Simulation summary

r²SCAN predicts that Ruddlesden-Popper strontium orthotitanate [I4/mmm, tetragonal] has a formation energy of -3.35 eV/atom. As measured, it has a formation enthalpy of -2287.4 kJ/mol (298 K).
diffusion Monte Carlo on cohesion (with LDA's fixed nodes, against r²SCAN) gives orthorhombic strontium zirconate [Pnma, orthorhombic] a correction by diffusion Monte Carlo to the cohesive energy of 0.06 eV per atom.
r²SCAN predicts that KSb$_2$Se$_4$ [P$\bar{1}$, triclinic] has a formation energy of -0.58 eV/atom.
rev-vdW-DF2 predicts that Sb$_2$TeSe$_2$ [C2/m, monoclinic] has a volume of 29.4 Å³/atom. Measurements on Sb2TeSe2 (R3m) find a volume of 28.79 Å³/atom (diffraction).
spin-polarised G0W0 from HSE06 (with r²SCAN+U's spin-orbit coupling added) predicts that ScV2O6 [Cm] (start: HSE06) has a band gap by G0W0 from HSE06 with spin-orbit coupling of 2.45 eV, a splitting of the conduction edge between the spins by G0W0 from HSE06 with spin-orbit coupling of 0.00 eV and a margin from the conduction edge up to the lowest empty d level by G0W0 from HSE06 with spin-orbit coupling of 0.00 eV.
r²SCAN gives the (113) surface of Pt5AgSi [P4/mmm] a surface energy of 1.63 J/m2.
r²SCAN gives orthorhombic barium disilicide (temperature: 300) a lattice thermal conductivity in its best direction at 300 K by the Boltzmann equation in r2SCAN of 1.60 W/(m K), a mean lattice thermal conductivity with one isotope of each element at 300 K by the Boltzmann equation in r2SCAN of 1.45 W/(m K), a share of the heat-carrying phonons' scattering that is by four-phonon collisions at 300 K by the Boltzmann equation in r2SCAN of 5.0 %, a free path beyond which half of the heat is carried at 300 K by the Boltzmann equation in r2SCAN of 33.9 nm, a lattice thermal conductivity along a at 300 K by the Boltzmann equation in r2SCAN of 1.29 W/(m K) and a lattice thermal conductivity along b at 300 K by the Boltzmann equation in r2SCAN of 1.60 W/(m K). Measurements on it find a thermal conductivity of 1.55 W/(m K) (293 K).
the RPA on the volume (on r²SCAN's orbitals) gives B2 ZrCo [Pm-3m] a volume by the RPA of 16.29 Å³ per atom. In experiments on it, the volume is 16.29 Å³/atom (diffraction).
r²SCAN predicts that Gd$_2$CoOs$_3$Ge$_4$ [P$\bar{4}$m2, tetragonal] has a density of 11.76 g/cm³, a cohesive energy of 5.71 eV/atom and a states at Fermi level of 0.50 per eV per atom.
r²SCAN gives vanadium monosulfide [P6$_3$/mmc, hexagonal] a formation energy of -1.32 eV/atom. Experiment gives VS (P63/mmc) a formation enthalpy of -188 kJ/mol (B8, 298 K).
a learned potential, quasi-harmonic to first order, on a structure that the potential relaxed and DFT didn't gives TiRh$_2$Cu [P4/mmm, tetragonal] a thermal expansion along c at 300 K by a learned potential of 0.7 10⁻⁶/K.
GGA-PBEsol gives a (100) slab of Sm$_2$FeGe$_4$ [Amm2, orthorhombic] a surface energy of 1.27 J/m2.
G0W0 from HSE06 gives BaLa$_2$PtO$_5$ [P4/mbm, tetragonal] a least direct gap by G0W0 from HSE06 of 4.50 eV and an excess of the least direct gap over the band gap by G0W0 from HSE06 of 0.25 eV.
the RPA on formation and cohesion (on r²SCAN's orbitals) predicts that AlN [F-43m] has a cohesive energy by the RPA of 5.59 eV per atom and a formation energy by the RPA of -1.591 eV per atom. Measurements on AlN (P63mc) find a cohesive energy of 5.76 eV per atom (heats of formation). Measurements on AlN (hexagonal, P63mc) find a formation enthalpy of -318 kJ/mol (298 K).
r²SCAN predicts that RbGd$_2$CuTe$_4$ [Cmcm, orthorhombic] has a net magnetic moment of 0.00 μB/atom.
r²SCAN+U predicts that manganese(II) tetrafluoroborate [Pnma, orthorhombic] (remark: the magnetic order is undecided) has a largest atomic moment of 4.33 μB, a magnetisation of 0.00 T and a lead of parallel spins over the best other order of 0.0 meV per magnetic atom.
r²SCAN+rVV10 predicts that chalcopyrite CuGaSe2 [I-42d] has a shear modulus of 32 GPa and a Young's modulus of 84 GPa.
HSE predicts that CaLuCuS3 [Cmcm] has a calculated least direct gap of 2.54 eV, a density of 5.15 g/cm³ and an energy above competing phases of -1 meV/atom.
r²SCAN predicts that barium hydroxybromide [Pnma, orthorhombic] has a shear modulus of 11 GPa and a Young's modulus of 29 GPa.
r²SCAN gives a (01$\bar{1}$2) slab of Ir$_2$Pb$_3$ [R$\bar{3}$c, rhombohedral] a surface energy of 0.75 J/m2.
r²SCAN+U predicts that Y$_2$V$_2$O$_7$ [P$\bar{1}$, triclinic] (remark: the magnetic order is undecided) has a largest atomic moment of 1.29 μB and a magnetisation of 0.15 T.
derived from the RPA on the volume (on r²SCAN's orbitals) gives strontium metaborate [Pbcn, orthorhombic] a density by the RPA of 3.38 g/cm³.
diffusion Monte Carlo on cohesion (with LDA's fixed nodes, against r²SCAN) gives Sc2O2Se [P63/mmc] a correction by diffusion Monte Carlo to the cohesive energy of -0.14 eV per atom.
HSE06, with r²SCAN's spin-orbit correction gives BaMgPF [P4/nmm, tetragonal] a calculated band gap in the cell of 2.44 eV.
r²SCAN+U gives BaV$_{10}$O$_{17}$ [C2/c, monoclinic] a formation energy of -2.61 eV/atom.
r²SCAN gives a (100) slab of MgTaN$_2$ [I4$_1$/amd, tetragonal] a work function of 2.22 eV.
HSE gives Ba$_3$P$_{14}$ [P2$_1$/c, monoclinic] a calculated band gap of 2.45 eV.
r²SCAN gives AlTa7N8 [Fm-3m] a net magnetic moment of 0.00 μB/atom.
r²SCAN predicts that Fe13Ge2 [C2/m] has a density of 8.10 g/cm³, an energy above competing phases of -1 meV/atom, a cohesive energy of 4.62 eV/atom and a states at Fermi level of 0.48 per eV per atom.
r²SCAN predicts that Y4Al2O [I4/mmm] has a volume of 24.1 Å³/atom.
r²SCAN+rVV10 predicts that a (010) slab of Hg$_2$CdSe$_2$S [Cmc2$_1$, orthorhombic] has a surface energy of 0.34 J/m2.
HSE predicts that Li$_2$VF$_5$ [C2/c, monoclinic] has a volume of 10.6 Å³/atom.